Computed values

Hg4MgS5 (R3m) was studied in TM (remark: doubtful: the gap is so narrow that the bands may be crossed or inverted), where its computed smallest direct gap equals 0.058 eV. Within DD-PBE0, YTlSe2 (P63/mmc) (+2% biaxial strain in (0001), no Poisson relaxation) is found to have a computed smallest direct gap of 2.742 eV. Within HISS, Pd3HgO6 (Cmmm) is found to have a computed smallest direct gap of 1.768 eV. Within M11, Rb4HCl3 (Cmmm) (at 2 GPa) is found to have a computed smallest direct gap of 9.439 eV. Within mTASK, HfGeO4 (I41/amd) (constrained to the HfSiO4 lattice) is found to have a computed smallest direct gap of 7.155 eV. Within DD-r²SCANH, BaB2PbO6 (R-3) (+1% biaxial strain in the (10-10) plane) is found to have a computed smallest direct gap of 5.375 eV. Within HSE06, Ca4ZnO5 (I4) (+3.6% shear strain between [001] and [110]) is found to have a computed smallest direct gap of 4.836 eV, an energy relative to the unstrained cell of 4.013 meV/atom and a shear stress of 2.735 GPa. Within SCAN, ScAs3S6 (R3m) is found to have a computed smallest direct gap of 1.232 eV. CaMg2H6 (P4/mmm) (+2.4% isotropic strain within the (110) plane) was studied in DD-RSH-CAM, where its computed smallest direct gap equals 4.618 eV. Within TASK, Al2AsSb (P3m1) is found to have a computed smallest direct gap of 1.619 eV. 2H-MoTe2 (P63/mmc) ([1-100] axis strained by +2.25%, remaining dimensions unchanged) was studied in optB86b-vdW, where its computed smallest direct gap equals 0.925 eV. In experiments on unstrained MoTe2 (P63/mmc), the smallest direct gap is 1.03 eV (room-temperature photoluminescence). Within SCAN+rVV10, Li2BaSe2 (I4/mmm) is found to have a computed smallest direct gap of 2.079 eV. Within HSE06, BaS3 (Aea2) (+2.4% uniaxial strain along [010]) is found to have a computed smallest direct gap of 2.203 eV. Measurements on BaS3 (P-421m) find an optical gap of 2.6 eV (give or take 0.1, at room temperature, from a Tauc plot of transmittance, on a polycrystalline film). Ba4N2HBr (R-3m) (+0.75% isotropic strain within the (0001) plane) was studied in r²SCAN, where its computed smallest direct gap equals 1.401 eV. Within HSE06, AgAlS2 (P3m1) (+3% biaxial strain in (0001), no Poisson relaxation) is found to have a computed smallest direct gap of 2.875 eV. When unstrained AgAlS2 (I-42d) is measured, the band gap is 3.13 eV (single crystal, room-temperature gap). MgIn2O4 (R3m) was studied in DD-RSH-CAM, where its computed smallest direct gap equals 4.257 eV. Au4BrCl3 (Amm2) was studied in HSE06, where its computed smallest direct gap equals 1.770 eV. Within DD-RSH-CAM, CsLiCu2Br4 (I222) (uniaxial [100] strain of +1%) (remark: doubtful: the differences between the cells may be largely numerical noise or rounding) is found to have a computed smallest direct gap of 6.508 eV. Within HSE06, BaMg2AsSb (P3m1) is found to have a computed smallest direct gap of 1.573 eV. Within PBE0, BrCl (Cmcm) (-1% isotropic strain within the (100) plane) is found to have a computed smallest direct gap of 4.110 eV. Hg2Mg3S5 (R3m) was studied in HSE06, where its computed smallest direct gap equals 1.872 eV and its hole mass (harmonic mean over directions) equals 0.458 m_e. HfTiSe4 (P2/m) (+2% biaxial strain in the (100) plane) was studied in r²SCAN+D3(BJ) (remark: doubtful: the gap is so narrow that the bands may be crossed or inverted), where its computed smallest direct gap equals 0.241 eV. Sc2InAlN4 (P4mm) was studied in HSE06, where its computed smallest direct gap equals 1.475 eV. Within B3LYP, HfOsIrAl (F-43m) is found to have a computed smallest direct gap of 1.250 eV.